First-principles data

crystal	space group	case	theory	remark	result	lab value
HfLi8O6	R-3	-	DFT-PBEsol	-	mass density 4.181 g cm⁻³; average nearest-neighbor distance 1.926 Å; lattice parameter a 5.441 Å; unit cell dimension c 15.33 Å; average nearest-neighbor distance at the 6-coordinate Hf site 2.093 Å	-
Al3BN4	P-43m	-	r2SCAN+D4	without LO-TO splitting	top zone-centre optical mode 791 1/cm	-
Bi2S3	R-3m	-0.75% biaxial strain in the (0001) plane	GW (G0W0@PBE)	-	computed minimum vertical band gap 1.143 eV	Bi2S3 (Pnma): smallest direct gap = 1.7 eV (electrodeposited film)
rhombohedral MoS2	-	+2.4% uniaxial deformation along [11-20]	PBE+D3(BJ)	-	computed bandgap 0.73 eV	-
AgAl	R-3m	-	DFT-PBEsol	-	mass density 6.909 g cm⁻³; average nearest-neighbor distance 2.769 Å; lattice parameter a 2.918 Å; unit cell dimension c 13.18 Å; average nearest-neighbor distance at the 12-coordinate Ag site 2.844 Å	-
Ni2La3	R-3	-	PET-OMat-S (machine-learned potential)	-	E_form -0.26 eV/atom	-
SiGe	Pmc2_1	-	GFN1-xTB (tight binding)	-	G_VRH 40.18 GPa; aggregate Young's modulus Y (VRH) 102.8 GPa	-
NiPd2PtSi4	Pm	(010) biaxial strain, ε = -2%	DFT-PBEsol	-	average DOS within approximately ±0.2 eV of the Fermi level 0.248 states/eV per atom; strain energy E_s 6.827 meV atom⁻¹; average in-plane stress (tensile positive) -3.862 GPa	-
HgCdS2	Cm	+0.5% uniaxial deformation along [100]	AM05	-	hole eff. mass (directional harmonic avg.) 0.184 m_e; strain energy E_s 0.092 meV atom⁻¹; axial stress under uniaxial loading (tensile positive) 0.230 GPa	-
ZnMgO2	R3m	-	DFT (r2SCAN)	-	volume 11.8 A^3/atom	-
Nb5TaTiN7	I4mm	+1.2% shear deformation between [001] and [100]	DFT-PBE	-	average nearest-neighbor distance 2.167 Å; smallest first-neighbour distance of titanium 2.066 Å; first-shell Ti bond distance (max.) 2.186 Å	-
RbAu4Cd6	P-6m2	-	PET-OMat-S (machine-learned potential)	without LO-TO splitting	top zone-centre optical mode 121 1/cm	-
CGeSi4	Imm2	-	DFT-PBEsol	-	lattice parameter a 3.587 Å; cell length b 3.593 Å; unit cell dimension c 15.51 Å; mass density 3.273 g cm⁻³; average nearest-neighbor distance 2.169 Å; smallest first-neighbour distance of germanium 2.318 Å	-
Ca3BN3	P4/mmm	+2.25% uniaxial strain along [100]	DFT (r2SCAN)	-	computed bandgap 0.74 eV	-
AlGaN2	Pmc2_1	-2% uniaxial deformation along [010]	DFT-PBEsol	-	lattice parameter a 3.170 Å; cell length b 5.333 Å; unit cell dimension c 5.114 Å; mass density 4.791 g cm⁻³; average nearest-neighbor distance 1.895 Å; smallest first-neighbour distance of gallium 1.936 Å	-
rock-salt BaS	Fm-3m	-	PET-OMAD-S (machine-learned potential)	without LO-TO splitting	top zone-centre optical mode 143 1/cm	highest zone-centre phonon = 150 cm⁻¹ (infrared reflection TO mode)
C15 Pd2Ca	Fd-3m	at the lattice parameters of EuPd2	DFT-PBE	-	average DOS within approximately ±0.2 eV of the Fermi level 0.560 states/eV per atom	-
NiCo3Si8	Pm-3m	at 12 gigapascals	AM05	-	average DOS within approximately ±0.4 eV of the Fermi level 0.273 states/eV per atom	-
W3TaN4	Pmm2	-	DFT-PBE	-	average DOS within approximately ±0.2 eV of the Fermi level 0.437 states/eV per atom	-
MgGe2ZrO5	P3m1	-	r2SCAN+rVV10	-	volume 15.1 A^3/atom	-
AlFeDy3S7	P6_3	-	DFT-PBE	-	E_form -1.85 eV/atom	-
Zr2SnCGe2	I-4m2	-	DFT (r2SCAN)	-	lattice parameter a 4.027 Å; unit cell dimension c 17.53 Å; mass density 5.355 g cm⁻³; average nearest-neighbor distance 2.412 Å; smallest first-neighbour distance of germanium 2.615 Å; first-shell Ge bond distance (max.) 2.706 Å	-
Ge7C	P3m1	-	DFT-PBEsol	-	average DOS within approximately ±0.2 eV of the Fermi level 0.083 states/eV per atom	-
AlGaNSb	Pmc2_1	at the lattice parameters of GaAlNAs	DFT-PBE	-	computed bandgap 0.00 eV	-
zinc-blende GaAs	F-43m	+1.5% shear strain between [110] and [001]	PBE+D3	-	strain energy E_s 0.887 meV atom⁻¹; shear stress 0.781 GPa	-
AgHZnP2O7	P-1	at the lattice parameters of NaHZnP2O7	HSE06@PBE	-	computed minimum vertical band gap 4.601 eV	-
CsCl-type RbCl	-	(111) biaxial strain, ε = +1%	GW (G0W0@PBE)	-	computed bandgap 7.48 eV	unstrained RbCl (NaCl type, Fm-3m): band gap = 8.2 eV
Pd5AgSn2	Pmm2	at 2.5 GPa	DFT-PBE	-	computed bandgap 0.00 eV	-
zinc-blende SnGe	-	-	DFT-PBEsol	-	isotropic aggregate V_P 4.103 km s⁻¹; v_t (polycrystal) 2.355 km s⁻¹; θ_D from the mean sound velocity 254.8 K	-
ReWSe3Te	P3m1	-	DFT (LDA)	-	magnetization M 0.00 μ_B/atom	-
Zn2SnMg2O5	R3m	-	PW91	-	volume 13.6 A^3/atom	-
CuNiCo2	I4/mmm	-	DFT-PBE	-	volume 11.2 A^3/atom	-